Computed values

tetragonal Ba-Nb-Mn-Bi compound BaNbMnBi2 (I-4m2)
functional: SevenNet-0 (machine-learned potential)
elastic constant C44: 13.52 GPa

hexagonal Cd-Mg compound CdMg (P-6m2)
functional: DFT-PBE
volume per atom: 22 Å^3/atom
experiment: CdMg (Pmma): volume 21.31 Å³/atom (diffraction)

orthorhombic AlSb (aluminum antimonide) (Cmcm), uniaxial [010] strain of +3%, laterally clamped
functional: PET-OMat-S (machine-learned potential)
remark: without LO-TO splitting
highest Γ-point phonon frequency: 231 cm-1
experiment: unstrained AlSb (F-43m): highest zone-centre phonon 319 cm⁻¹ (infrared reststrahlen reflectivity)

tetragonal O2Zr, uniaxial [100] strain of -1.6%
functional: GW (G₀W₀@LDA)
calculated min. direct gap: 5.841 eV
experiment: O2Zr (tetragonal, P42/nmc): smallest direct gap 5.87 eV (film, nanostructure, 5 nm layers in Al2O3 nanolaminate, Al2O3 absorption subtracted, optical transmission and reflection)

monoclinic YInGa2O6 (yttrium indium gallium oxide) (Cm), uniaxial [100] strain of +1.2%
functional: PET-OMAD-S (machine-learned potential)
total energy per atom referenced to zero strain: 0.593 meV/atom
σ (uniaxial, tension positive): 1.333 GPa

monoclinic In3V3N8 (indium vanadium nitride) (Pm), (001) plane strained biaxially by +2.4%
functional: DFT (LDA)
average electron effective mass: 1.16 m₀

Zn3Bi2 (Pn-3m)
functional: PET-OMAD-S (machine-learned potential)
volume per atom: 27 Å^3/atom

HfWO4 (Cmmm)
functional: DFT (r2SCAN)
volume per atom: 12 Å^3/atom

tetragonal Ni9Cu3O16 (nickel copper oxide) (P-4m2)
functional: PBE+U
volume per atom: 10 Å^3/atom

WMoS4 (tungsten molybdenum sulfide), two-dimensional structure, biaxial in-plane strain ε = +2.25%
functional: hybrid DFT (HSE06)
calculated band gap: 2.0 eV

CsCl-type AlNi, uniaxial [001] strain of -0.8%
functional: PET-OMat-S (machine-learned potential)
softest optical mode frequency at q = 0 (negative if unstable): 293.6 cm-1

rhombohedral O4SiSn (R-3m)
functional: SevenNet-l3i5 (machine-learned potential)
softest optical mode frequency at q = 0 (negative if unstable): -116.1 cm-1

rhombohedral AlGaPSb (R3m), (10-10) plane strained biaxially by -3%
functional: DFT-PBEsol
softest optical mode frequency at q = 0 (negative if unstable): 51.15 cm-1

rhombohedral CCrNTi (R3m), lattice parameters set to VTiCN values
functional: DFT-PBEsol
mean distance to the closest neighbouring atom: 2.050 angstrom
mean bond length between the Cr site and its 6 nearest neighbours: 2.064 angstrom

trigonal CoZnO2 (cobalt zinc oxide) (P3m1), (0001) plane strained biaxially by -0.75%
functional: DFT-PBE
remark: not the ground state
cell parameter a: 3.216 angstrom
c-axis lattice parameter: 5.348 angstrom
density: 5.418 g/cc
mean distance to the closest neighbouring atom: 1.978 angstrom
minimum first-shell distance around O: 1.974 angstrom
maximum first-shell bond length around oxygen: 2.003 angstrom

tetragonal GeMgO2 (P4/nmm)
functional: vdW-DF-cx
softest optical mode frequency at q = 0 (negative if unstable): -163.8 cm-1